Simulation summary

When alpha-SrSiO3 (C2/c) (+1.2% uniaxial deformation along [010]) is calculated with DFT-PBEsol, the volume is 14.9 A^3/atom. Experimentally, unstrained SrSiO3 (C2/c) has a volume of 14.87 Å³/atom (293 K, diffraction). When hcp Cu (P63/mmc) is calculated with DFT-PBEsol, the volume is 11.5 A^3/atom. In the lab, Cu (Fm-3m) shows a volume of 11.50 Å³/atom (diffraction). When BaSn6 (Cmcm) is calculated with HSEsol, the volume is 32.9 A^3/atom. When KBaHgBi (F-43m) is calculated with TPSS, the volume is 37.4 A^3/atom.